formula, space group, case, observed, theory, remark, result
PbSnSeTe, P2₁/m, -, -, vdW-DF-cx, -, mean atomic volume 30.0 A^3/atom
MoTe₂ (molybdenum ditelluride), P6̄m2, -, "MoTe2 (P21/m): formation enthalpy = -84 kJ/mol (powder, 298.15 K, quoted from O'Hare and Hope)", DFT-LDA, doubtful: it includes the strain energy of another functional's geometry, heat of formation -0.25 eV/atom
Zr3Sc3Ru2Pd4, I4/mmm, -, -, GGA-PBEsol, without LO-TO splitting, highest optical phonon frequency at Γ 261 cm-1
LiIrSe2, P-3m1, -, -, r2SCAN+D3(BJ)-ATM, -, heat of formation -0.78 eV/atom
GeSnS3Te, P3m1, -1.5% biaxial strain in the (0001) plane, -, rVV10, -, "density of electronic states g(E) within roughly 0.2 eV on either side of the Fermi level 0.559 states/eV per atom; average in-plane normal stress (+ tensile, − compressive) -0.885 GPa"
Ag₂CaSnCl₆, R3, -, -, MACE-MPA-0 (machine-learned potential), -, VRH shear modulus G 6.42 GPa; Hill-averaged Young's modulus 18.05 GPa; elastic constant C11 43.36 GPa; elastic constant C12 28.00 GPa; elastic constant C13 26.60 GPa; elastic constant C33 40.19 GPa
SnSiGe₂, P3m1, +4.5% [11̄00] uniaxial strain, -, HSE, -, "strain energy per atom 18.59 meV/atom; σ (uniaxial, tension positive) 4.835 GPa"
VNi₅, P4/mmm, -, -, DFT-LDA, -, density of electronic states g(E) within roughly 0.2 eV on either side of the Fermi level 1.585 states/eV per atom; near-E_F spin polarization -45.60 %; maximum spin magnetic moment on a single atom 0.559 Bohr magnetons
Ga₇P₅Sb₂, R3m, -, -, r²SCAN, -, computed band-gap energy 0.15 eV
Sc₃In₃Ga₂N₈, P2/m, -1.2% (010) biaxial strain, -, r²SCAN, -, distance from Sc to its farthest first-shell neighbor 2.276 Å; ε_⊥ (normal to the (010) plane) 0.741 %
zinc-blende magnesium oxide, -, -, MgO (Fm-3m): volume = 9.34 Å³/atom (diffraction), PET-OMAD-S (machine-learned potential), -, mean atomic volume 12.0 A^3/atom
LaScO₃ (lanthanum scandate), R3̄, -, "LaScO3 (Pnma): refractive index = 2.15 (film, ellipsometry at 400 nm)", SG4, -, average electronic part of the relative permittivity 4.797; orientationally averaged refractive index in the long-wavelength limit 2.190; optical anisotropy Δn (n_e − n_o) -0.053